Computed values

We ran DFT (PBEsol) on Sn2Si3Ge5 [R3m] and found that its volume is 24 Å³ per atom.
We ran DFT (r2SCAN) on Be3MgO4 [I-42m] (-1% biaxial strain in the (100) plane) and found that its lattice constant c is 7.721 Å, its density is 3.052 g/cm³, its mean distance to the nearest neighbour is 1.687 Å, its shortest distance from O to its first shell of neighbours is 1.648 Å, its longest distance from O to its first shell of neighbours is 1.686 Å and its strain normal to the (100) plane is 0.966 %.
We ran DFT (PBEsol) on MgPb2TeO6 [Fm-3m] and found that its volume is 13 Å³ per atom. When it is measured, the volume is 12.79 Å³/atom (diffraction).
When Fe3Pt2Ni3 [P4mm] is calculated with EAM (force field), the elastic constant C44 is 97.80 GPa.
When Nb7MoN8 [Pmm2] is calculated with rev-vdW-DF2 (remark: doubtful: it includes the strain energy of another functional's geometry), the energy of formation is -1.2 eV per atom.
We ran DFT (PBE) on paraelectric hexagonal YMnO3 [P63/mmc] (+2% biaxial strain in the (10-10) plane, other dimensions held) and found that its largest spin moment on one atom is 3.597 μB. In experiments on unstrained YMnO3 (hexagonal P6_3cm, P63cm), the ordered moment is 3 μB (for Mn, approximate value, below Neel temperature, neutron diffraction).
When ZrMoN2 [P-3m1] (+3% (11-20) biaxial strain) is calculated with DFT (PBE) (remark: doubtful), the mean Fermi velocity is 3.048 10⁵ m/s.
When W2S3Te [P3m1] is calculated with PBE+D3(BJ), the hole mass (harmonic mean over directions) is 0.768 m_e.
When AgPt2ScO4 [Immm] is calculated with MACE-MPA-0 (machine-learned potential) (remark: doubtful: it relaxed to a cell whose proportions differ from the given one's by over 8%), the volume is 13 Å³ per atom.
We ran HSE06@PBE on Si2GeO6 [C2] (-0.8% (010) biaxial strain) and found that its computed smallest direct gap is 6.709 eV.
When Cd5HgS5Se [P3m1] (at 0.5 GPa) is calculated with DFT (PBE), the computed band gap is 0.4 eV.
When WAsO5 [Pnma] is calculated with PET-MAD-S 1.6 (machine-learned potential), the volume is 15 Å³ per atom.